DFT results

Formula & Symmetry & Method & Result & observed \\
\hline
La₂AgC₂ & C2/c & DFT (r2SCAN) & ΔEf -0.3 eV atom⁻¹ & - \\
La2Rh4CuP3 & P-4m2 & DFT (r2SCAN) & electric field gradient Vzz at La 1.42 ×10²¹ V/m²; La quadrupolar asymmetry parameter ηQ 0.95; size of the La NMR quadrupolar coupling CQ 7.07 MHz; highest nuclear quadrupole resonance frequency of lanthanum 1.37 MHz; electric field gradient Vzz at Cu 0.69 ×10²¹ V/m²; Cu quadrupolar asymmetry parameter ηQ 0.00 & - \\
Mg₂PtZn₃ & R3̄m & DFT (r2SCAN) & bare Drude plasma energy 6.06 eV; minimum unscreened ħω_p over polarizations 5.39 eV; lowest plasmon frequency 11.89 eV; quasi-static Q_LSPR (−ε1/ε2) at 633 nm 0.56; solar absorptivity of the opaque material 33 %; daylight transmittance of a 10 nm film 23 % & - \\
NaNiIO₆ & P312 & DFT (r2SCAN) & bandgap pressure coefficient αP 5.2 meV/GPa; calculated change in band gap per unit volumetric strain -0.27 eV; calculated direct band gap deformation potential ∂Eg,dir/∂ln V -0.72 eV; bulk modulus −V(∂P/∂V) 51.3 GPa & - \\
ordered CuSb₀.₅As₀.₅ & Amm2 & DFT (r2SCAN) & electronic density of states N(EF) with SO coupling 0.35 per eV per atom & - \\
V₅MoGe₂ & P4̄m2 & DFT (r2SCAN) & average interband contribution to Im(ε) in the 800–2500 nm range 50 & - \\
BaAgIn₂Sn & Imm2 & DFT (r2SCAN) & calculated energy band gap 0.0 eV & - \\
CrZn₅ & Cmmm & DFT (r2SCAN) & N_3d(EF) of Cr in states/(eV·Cr atom) 0.64; N_3d(EF) of Zn in states/(eV·Zn atom) 0.008 & - \\
tungsten(VI) oxide (WO₃) & P6₃cm & DFT (r2SCAN) & energy offset between the first and second valence bands 0.00 eV & - \\
indium monotelluride (InTe) & C2/m & r2SCAN+rVV10 & me* 0.13 m_e & InTe (tetragonal, I4/mcm): electron mass = 0.09 m_e \\
Mg₈PdIn₂ & I4/mmm & DFT (r2SCAN) & volume-normalized absorption cross section of a small nanosphere in water (400–700 nm) 8.1 μm²/μm³; volume-normalized absorption cross section of a small nanosphere in water (700–1350 nm) 2.6 μm²/μm³ & - \\
K₂La(NO₃)₅·2H₂O & Fdd2 & DFT (r2SCAN) & mean Bader charge on potassium atoms 0.91 e; mean Bader charge on lanthanum atoms 2.29 e; mean Bader charge on nitrogen atoms 0.90 e; mean Bader charge on hydrogen atoms 0.63 e; mean Bader charge on oxygen atoms -0.65 e & - \\
HfTi₂InN & P4/mmm & DFT (r2SCAN) & electronic density of states N(EF) with SO coupling 0.49 per eV per atom & - \\
CsCu₃O₂ & P3̄m1 & DFT (r2SCAN) & basal-plane hole effective mass 0.80 m_e; effective hole mass along the crystallographic c axis 13 m_e & - \\
NiPtZnIn & F4̄3m & DFT (r2SCAN) & mean Bader charge on nickel atoms -0.10 e; mean Bader charge on platinum atoms -1.11 e; mean Bader charge on zinc atoms 0.48 e; mean Bader charge on indium atoms 0.73 e & - \\
Sr₆N₃I₂Cl & P3̄m1 & r2SCAN+rVV10 & B/G ratio 1.62; compressional wave velocity 4.44 km s⁻¹; transverse sound velocity 2.58 km s⁻¹; average sound speed v_avg 2.87 km s⁻¹; Debye temperature 291 K; minimum lattice thermal conductivity 0.62 W/m·K & - \\
Bi2RuO6 & P42/mnm & DFT (r2SCAN) & D(EF) 0.21 per eV per atom & - \\
La5Sn4 & C2/m & DFT (r2SCAN) & magnetic moment 0.0 μB per atom & - \\
La2Pd3Cu2 & Cmcm & DFT (r2SCAN) & N_5d(EF) of La in states/(eV·La atom) 0.63; N_4f(EF) of La in states/(eV·La atom) 0.066; N_4d(EF) of Pd in states/(eV·Pd atom) 0.13; N_3d(EF) of Cu in states/(eV·Cu atom) 0.084 & - \\
C15 TaV₂ & Fd3̄m & DFT (r2SCAN) & R at λ = 450 nm 64 %; R at λ = 550 nm 64 %; R at λ = 633 nm 64 %; R at λ = 650 nm 63 % & - \\
Ba₃Ta₂MoO₉ & P3̄m1 & r2SCAN+U & saturation magnetization 0.11 T; spin polarization ratio at the Fermi level -100 % & - \\
delafossite AgRhO₂ & - & hybrid DFT (HSE06) & calculated energy band gap 2.1 eV & optical gap = 1.7 eV (the onset of absorption, at an unstated temperature, by diffuse reflectance, on a powder in KBr) \\
CsRbPdI₄ & Pmmm & r2SCAN+rVV10 & Cs 5p orbital occupancy per atom 6.0; occupied Cs 5p band center relative to the valence band maximum -7.44 eV; Rb 4p orbital occupancy per atom 6.0; occupied Rb 4p band center relative to the valence band maximum -10.08 eV; Pd 4d orbital occupancy per atom 9.2; occupied Pd 4d band center relative to the valence band maximum -1.66 eV & - \\
KTlSiS₃ & C2/m & hybrid DFT (HSE06) & calculated smallest direct gap 3.34 eV; calculated band gap in the presence of spin-orbit coupling 2.88 eV; calculated smallest direct gap including spin–orbit coupling (SOC) 3.15 eV & - \\
BiCuO₃ & Pnma & hybrid DFT (HSE06) & calculated energy band gap 1.6 eV & - \\
TcRh₆Sn & P4/mmm & DFT (r2SCAN) & plasma frequency 4.79 eV; rms electron group velocity at EF 4.42 ×10⁵ m/s; bulk resistivity × electron mean free path 9.87 ×10⁻¹⁶ Ω m²; plasma frequency along the direction where it is lowest 3.52 eV; largest principal plasma frequency 5.32 eV; product of resistivity and electron mean free path along the most favourable axis 8.00 ×10⁻¹⁶ Ω m² & - \\
Sr2CdAsP & Cmc21 & r2SCAN+rVV10 & electron effective mass along b 0.17 m_e; electron effective mass me* along the c direction 0.17 m_e; electron effective mass me* along the a direction 0.22 m_e & - \\
NbMn₂Ga₅ & I4/mmm & DFT (r2SCAN) & Ga 4p orbital occupancy per atom 2.2; DOS-weighted average of E − EF over occupied Ga 4p states -4.49 eV & - \\
HoAlF₆ & Fm3̄m & DFT (r2SCAN) & me* 0.62 m_e & - \\
LaPt3Ge & Cmcm & DFT (r2SCAN) & mean Bader charge on lanthanum atoms 1.73 e; mean Bader charge on platinum atoms -0.77 e; mean Bader charge on germanium atoms 0.57 e & - \\
PS₂ & C2 & r2SCAN+rVV10 & rigidity modulus 7.5 GPa; elastic modulus (E) 20.1 GPa; Poisson's ratio σ 0.33; ρ 2.29 g cm⁻³; bulk modulus −V(∂P/∂V) 14.4 GPa; universal anisotropy factor AU 14 & - \\
FrAsS₃ & Immm & r2SCAN+rVV10 shifted to the HSE06 gap & calculated blueshift of the absorption onset from the bandgap 0.28 eV; photon energy at which the direct absorption coefficient reaches 10 μm⁻¹ 3.13 eV; absorption coefficient at 589 nm from direct transitions 0.00 per μm; ideal solar cell efficiency for a 0.5 μm thick absorber with direct absorption only 7.7 % & - \\